trigonal Se (P3121), +1% biaxial strain in the (0001) plane by DFT-LDA (remark: doubtful: it relaxed to a cell whose proportions differ from the given one's by over 8%) => atomic volume 23 Å³ per atom [lab value: unstrained Se (P3121): volume = 27.26 Å³/atom (diffraction)]
Ca2ZnO3 (Immm) by MACE-MPA-0 (machine-learned potential) => Hill shear modulus 41.32 GPa, E_Hill 110.9 GPa
Sb2STe2 (R3m), biaxially strained by +0.75% in the (0001) plane by HSE06@PBE => calculated Eg (direct) 0.577 eV
rock-salt YP (Fm-3m) by DFT (PBEsol) (remark: without LO-TO splitting) => highest Γ-point phonon frequency 257 cm⁻¹